Calculations on Tl<sub>3</sub>BiTe (thallium bismuth telluride) (P2<sub>1</sub>/m) with r2SCAN yield an atomic volume of 35.6 Å3/atom.

With r2SCAN+U, we obtain for Ca<sub>5</sub>VO<sub>6</sub> (calcium vanadium oxide) (C2/m) an atomic volume of 13.1 Å3/atom.

In experiments on HfCoGa2 (I4mm), the volume is 15.17 Å³/atom (diffraction). With r2SCAN, we obtain for intermetallic HfCoGa<sub>2</sub> (I4mm) an atomic volume of 14.8 Å3/atom.

Calculations on Y<sub>5</sub>Zr<sub>3</sub>N<sub>8</sub> (yttrium zirconium nitride) (R-3m) with r2SCAN yield an atomic volume of 13.5 Å3/atom.